Calculated properties

[DFT-r2SCAN] Co2CuAl3 (space group P4/mmm): a-axis lattice constant = 2.822 angstrom, unit cell dimension c = 8.878 angstrom, density ρ = 6.160 g/cm^3, average nearest-neighbor distance ⟨dNN⟩ = 2.463 angstrom, smallest interatomic separation = 2.441 angstrom
[DFT-HSE06] tetragonal SrTiO3, silicon-on-oxygen substitution (Si_O) (4-fold site), 1 out of 24: a-axis lattice constant = 5.675 angstrom, unit cell dimension c = 7.787 angstrom, average bond length at the dopant site (2 nearest neighbors) = 2.347 angstrom, volume change per atom = 6.215 %
[DFT-r2SCAN] V4N3 (space group I4/mmm): a-axis lattice constant = 4.061 angstrom, unit cell dimension c = 7.960 angstrom
[DFT-HSE06] CdGa2HfO6 (space group P-3m1): a-axis lattice constant = 3.434 angstrom, unit cell dimension c = 11.52 angstrom, density ρ = 7.429 g/cm^3, average nearest-neighbor distance ⟨dNN⟩ = 1.963 angstrom, smallest interatomic separation = 1.771 angstrom
[DFT-PBEsol] Fe2HfSi2 (space group Pbcm): a-axis lattice constant = 7.352 angstrom, b-axis length = 6.948 angstrom, unit cell dimension c = 4.975 angstrom, density ρ = 9.053 g/cm^3, average nearest-neighbor distance ⟨dNN⟩ = 2.362 angstrom, smallest interatomic separation = 2.260 angstrom [expt.: a = 7.445, b = 7.054, c = 5.057 Å (orthorhombic HfFe2Si2 type, powder X-ray diffraction, on the paper's own axes)]
[DFT-r2SCAN] In2Ga2STe3 (space group R3m): a-axis lattice constant = 4.195 angstrom, unit cell dimension c = 41.17 angstrom
[DFT-PBEsol] Mn2Zn5Ga (space group Pbam): a-axis lattice constant = 5.318 angstrom, b-axis length = 10.63 angstrom, unit cell dimension c = 3.715 angstrom
[DFT-PBEsol] Cs2PuCl6 (space group P-3m1), Se substituting for Cl, 1 in 18: a-axis lattice constant = 7.390 angstrom, unit cell dimension c = 6.028 angstrom, mean dopant–nearest-neighbour distance = 2.562 angstrom, volume change per atom = 0.274 %
[DFT-r2SCAN] Cu3AsS4 (space group I-42m), Hg substituting for Cu (site 1 of 2), 1 in 15: a-axis lattice constant = 5.326 angstrom, unit cell dimension c = 10.51 angstrom, average bond length at the dopant site (4 nearest neighbors) = 2.549 angstrom, volume change per atom = 2.797 %
[DFT-PBEsol] BaNi2Sn2O7 (space group I4/mmm) (remark: not the ground state): a-axis lattice constant = 4.140 angstrom, unit cell dimension c = 16.93 angstrom
[DFT-r2SCAN] Sc2VIr5B2 (space group P4/mbm), aluminum-on-boron substitution (Al_B), 1 out of 8: a-axis lattice constant = 9.236 angstrom, unit cell dimension c = 3.204 angstrom, average bond length at the dopant site (6 nearest neighbors) = 2.418 angstrom, volume change per atom = 1.583 %
[r2SCAN+rVV10] cinnabar (HgS) (space group P3_221), rhenium-on-mercury substitution (Re_Hg), 1 out of 12: a-axis lattice constant = 3.980 angstrom, unit cell dimension c = 9.647 angstrom, average bond length at the dopant site (2 nearest neighbors) = 2.351 angstrom, volume change per atom = -4.805 %
[DFT-PBEsol] InAu2SbBi2 (space group R3m): a-axis lattice constant = 4.716 angstrom, unit cell dimension c = 24.65 angstrom, density ρ = 11.00 g/cm^3, average nearest-neighbor distance ⟨dNN⟩ = 2.899 angstrom, smallest interatomic separation = 2.843 angstrom
[DFT-r2SCAN] Zn6S2Se3Te (space group Cm), Br substituting for Se (site 2 of 3), 1 in 9: a-axis lattice constant = 13.28 angstrom, b-axis length = 4.046 angstrom, unit cell dimension c = 11.33 angstrom, average bond length at the dopant site (4 nearest neighbors) = 2.691 angstrom, volume change per atom = 2.124 %
[DFT-PBEsol] ordered Mg0.2Zn0.8 (space group C2/m), aluminum-on-zinc substitution (Al_Zn) (site 1 of 2), 1 out of 24: a-axis lattice constant = 8.662 angstrom, b-axis length = 4.052 angstrom, unit cell dimension c = 6.129 angstrom, average bond length at the dopant site (12 nearest neighbors) = 2.812 angstrom, volume change per atom = 0.635 %
[DFT-r2SCAN] Au3In4 (space group I-43d), Ag substituting for Au, 1 in 12: a-axis lattice constant = 8.473 angstrom, average bond length at the dopant site (8 nearest neighbors) = 2.964 angstrom, volume change per atom = 0.215 %